Computed values

Sc2MnCdC (P4/mmm) (on the lattice of Sc2MnAuC) was studied in SOGGA, where its largest atomic spin magnetic moment equals 0.002 μB. RuLu2LiO6 (C2/m) was studied in HSE, where its largest atomic spin magnetic moment equals 2.170 μB. ZnMnF4 (P-1) was studied in r2SCAN+rVV10 (remark: not the ground state), where its largest atomic spin magnetic moment equals 4.395 μB. BiMnKCl6 (P312) (spins ferromagnetic) was studied in LDA (remark: doubtful: it relaxed to a cell whose proportions differ from the given one's by over 8%), where its largest atomic spin magnetic moment equals 4.489 μB. TiInTlKCl6 (R3) (+2% biaxial strain in the (11-20) plane, other dimensions held) was studied in r²SCAN, where its largest atomic spin magnetic moment equals 0.876 μB, its E(ε) − E(0) equals 1.349 meV per atom and its average in-plane stress (tensile positive) equals 0.613 GPa. Within N12, Cd2FeHgTe4 (Pmm2) is found to have a largest atomic spin magnetic moment of 3.010 μB. Within HSE, NiBaTe2O8 (R-3) is found to have a largest atomic spin magnetic moment of 1.725 μB and a median optical excitation energy of 9.883 eV. MnNa2F6 (P-31m) (spins alternating (10-10) planes) was studied in r2SCANh, where its largest atomic spin magnetic moment equals 2.620 μB and its E − EFM (FM-initialized reference) equals -0.07 meV per Mn atom. Within r²SCAN, ZnCoBa2O2S2 (P3m1) is found to have a largest atomic spin magnetic moment of 2.506 μB and a median optical excitation energy of 6.757 eV. Within HSE, Ga2CoO6 (Pnnm) (spins ferromagnetic) is found to have a largest atomic spin magnetic moment of 0.790 μB. Cs2UI6 (Fm-3m) was studied in LDA+U, where its largest atomic spin magnetic moment equals 2.159 μB. Within PBEsol0, Cd2CrAl3O8 (R-3m) (+3.38% shear strain between [11-20] and [0001]) is found to have a largest atomic spin magnetic moment of 2.900 μB. nickel perrhenate (P-3) (spins parallel) was studied in HSE, where its largest atomic spin magnetic moment equals 1.746 μB. As measured, NiMoO4 (C2/m) has an ordered moment of 1.62 μB (for Ni, 1.5 K, neutron powder diffraction). Within LDA, wolframite-type nickel molybdate (P2/c) (spins 120° spiral) is found to have a largest atomic spin magnetic moment of 1.165 μB and a magnetic energy difference E − E(FM start) of -66.14 meV per Ni atom. Sc2V2AsP3O16 (Cm) (spins ferromagnetic) was studied in GGA-PBEsol, where its largest atomic spin magnetic moment equals 1.421 μB. vanadium monotelluride (Cmcm) (+2% biaxial strain in the (001) plane, other dimensions held) was studied in PBEsol+U, where its largest atomic spin magnetic moment equals 2.488 μB. CrMgRbI6 (P312) was studied in PBEsol+U+SOC, where its largest atomic spin magnetic moment equals 3.484 μB and its largest single-atom μ_orb (magnitude) equals 0.072 μB. CrNa3H6 (C2/m) was studied in B3LYP, where its largest atomic spin magnetic moment equals 2.058 μB and its median optical excitation energy equals 8.723 eV. Within HSE, ferrous pyrophosphate (C2/m) (+1% uniaxial strain along [010]) is found to have a largest atomic spin magnetic moment of 3.728 μB, an E(ε) − E(0) of 0.338 meV per atom and a σ (uniaxial, tension positive) of 1.232 GPa. Sn2NiMgO6 (R3) was studied in optB86b-vdW, where its largest atomic spin magnetic moment equals 1.562 μB. sodium hexafluoroiridate(IV) (P-31m) (at 15 GPa) was studied in MS-B86bl, where its largest atomic spin magnetic moment equals 0.716 μB. MgVO3 (R-3) (spins alternating (10-10) planes) was studied in HISS, where its largest atomic spin magnetic moment equals 0.811 μB and its energy relative to the solution obtained from ferromagnetic initial spins equals -130.8 meV per V atom. SnMnNa2Se4 (I-4) was studied in GGA-PBEsol, where its largest atomic spin magnetic moment equals 4.106 μB. Within r2SCAN+rVV10, FeCuBr2I2 (P1) (+2% biaxial strain in the (001) plane, other dimensions held) is found to have a largest atomic spin magnetic moment of 3.723 μB, an E(ε) − E(0) of 1.980 meV per atom and an average in-plane stress (tensile positive) of 0.472 GPa.